Calculated properties

In experiments on ZrSeS (P-3m1), the band gap is 1.46 eV (single crystal, n-type, approximate). According to HSE06, ZrSeS in P3m1 has a calculated E$_g$ of 1.3 eV. Experiment gives BiCrO3 (monoclinic distorted perovskite, C2/c) a band gap of 1.4 eV (powder, soft X-ray emission and absorption). According to r²SCAN+U, BiCrO3 in Pnma has a calculated E$_g$ of 2.4 eV. At the DD-RSH-CAM with spin-orbit coupling level, Ga$_4$Al$_2$O$_9$ in #2 shows a calculated E$_g$ of 6.5 eV. At the r²SCAN+rVV10 level, PdSbO$_4$ in #109 shows a calculated E$_g$ of 0.0 eV. Measurements on BaO (rocksalt, Fm-3m) find a band gap of 4.0 eV. According to HSE06, NiAs-type barium oxide in #194 has a calculated E$_g$ of 3.8 eV. At the r²SCAN0 level, BaBe$_2$(PO$_4$)$_2$ in #164 shows a calculated E$_g$ of 7.9 eV. According to r²SCAN+rVV10, Bi$_2$ClF$_5$ in #11 has a calculated E$_g$ of 4.7 eV. When Cu2ZnSiTe4 (tetragonal, I-42m) is measured, the band gap is 1.47 eV. According to HSE06+D3, Cu$_2$ZnSiTe$_4$ in #82 has a calculated E$_g$ of 1.5 eV.